Calculated properties

Within DFT-PBE, Au2In (P63/mmc) is found to have an atomic volume of 19.7 Å³ per atom.
Within DFT-PBEsol, RbOs2Se6 (Fd-3m) is found to have an atomic volume of 26.7 Å³ per atom.
Within DFT-PBEsol, HfNi2Si2 (I4/mmm) (+1% biaxial strain in the (001) plane) is found to have an atomic volume of 13.3 Å³ per atom.
Within DFT-PBE, NaCuSe (No. 129) is found to have an atomic volume of 19.4 Å³ per atom. Measurements on NaCuSe (P4/nmm) find a volume of 19.11 Å³/atom (diffraction).
Na2H2AsI (No. 6) was studied in DFT-PBE, where its atomic volume equals 21.5 Å³ per atom.
BaSrRuHfO6 (No. 216) was studied in MACE-MPA-0 (machine-learned potential), where its atomic volume equals 13.7 Å³ per atom.
HgZn3Se2Te2 (No. 25) (+0.5% (001) biaxial strain) was studied in DFT (r2SCAN), where its atomic volume equals 27.3 Å³ per atom.
Sc3BAl2N6 (No. 38) was studied in DFT (r2SCAN), where its atomic volume equals 11.2 Å³ per atom.
Within DFT (r2SCAN), TaMo2N3 (P-3m1) (at 3 GPa) is found to have an atomic volume of 10.3 Å³ per atom.
Hf3V2N5 (No. 166) (ε_[0001] = +2%, uniaxial) was studied in DFT-PBE, where its atomic volume equals 10.6 Å³ per atom.
beryllium (Be) (No. 229) was studied in rVV10, where its atomic volume equals 7.7 Å³ per atom. Experiment gives Be (P63/mmc) a volume of 8.11 Å³/atom (diffraction).
Ni4InGaSn2 (Pmmm) was studied in DFT-PBEsol, where its atomic volume equals 14.6 Å³ per atom.
Within PET-OMat-S (machine-learned potential), InGa2Sb3 (P63mc) is found to have an atomic volume of 32.2 Å³ per atom.
Within DFT (LDA), SiPb (P63mc) (at 2 GPa) is found to have an atomic volume of 27.6 Å³ per atom.
D022 VAl3 (I4/mmm) was studied in DFT (r2SCAN), where its atomic volume equals 14.4 Å³ per atom.
yttrium orthotantalate (YTaO4) (No. 65) (at 7.5 GPa) was studied in DFT-PBE, where its atomic volume equals 13.0 Å³ per atom. Experimentally, YTaO4 (P2/c) at ambient pressure has a volume of 12.25 Å³/atom (diffraction).
Within DFT-PBE, VMoN2 (No. 187) (+2% (0001) biaxial strain) is found to have an atomic volume of 9.7 Å³ per atom.
Within vdW-DF-cx, WReO6 (No. 123) (at 3 GPa) is found to have an atomic volume of 13.5 Å³ per atom.
Pt2Pd2GeSi3 (No. 6) was studied in MACE-MPA-0 (machine-learned potential), where its atomic volume equals 15.4 Å³ per atom.
CsCl-type ruthenium monoaluminide was studied in DFT (LDA), where its atomic volume equals 12.9 Å³ per atom. In experiments on it, the volume is 13.39 Å³/atom (diffraction).
Mg8Pt3Ni3Si2 (No. 155) was studied in DFT-PBE, where its atomic volume equals 15.4 Å³ per atom.
Within SevenNet-0 (machine-learned potential), PdNi3Si2 (No. 164) is found to have an atomic volume of 11.9 Å³ per atom.
Within PET-OMat-S (machine-learned potential), NiAuCuAl (F-43m) is found to have an atomic volume of 13.7 Å³ per atom.
Within PET-MAD-S 1.6 (machine-learned potential), GaAlN2 (No. 156) (P3m1-ordered, unlike-pair fraction 33%) is found to have an atomic volume of 10.9 Å³ per atom.
zinc metasilicate (ZnSiO3) (No. 44) (ε_[100] = +2.4%, uniaxial) was studied in DFT-PBEsol, where its atomic volume equals 8.9 Å³ per atom. Experiment gives unstrained ZnSiO3 (C2/c) a volume of 11.05 Å³/atom (diffraction).
Within MACE-MPA-0 (machine-learned potential), Mg4Zn3O7 (No. 166) (ε_[0001] = +1.5%, uniaxial) is found to have an atomic volume of 10.0 Å³ per atom.
Within DFT-PBE, Nb2Ta3Ru3 (No. 166) (at 6 GPa) is found to have an atomic volume of 16.4 Å³ per atom.
Within DFT-PBE, bcc elemental iron is found to have an atomic volume of 11.4 Å³ per atom. As measured, Fe (Im-3m) has a volume of 11.78 Å³/atom (diffraction).
LuAlHfO5 (No. 38) (at 6 GPa) was studied in DFT (r2SCAN), where its atomic volume equals 12.5 Å³ per atom.
B1 hafnium(III) nitride was studied in PET-OMAD-S (machine-learned potential), where its atomic volume equals 11.4 Å³ per atom. Experiment gives it a volume of 11.53 Å³/atom (diffraction).
Hf2Ti2VN5 (No. 139) (at 8 GPa) was studied in DFT-PBEsol, where its atomic volume equals 9.8 Å³ per atom.
GeSn5N8 (No. 82) was studied in DFT-PBE, where its atomic volume equals 14.7 Å³ per atom.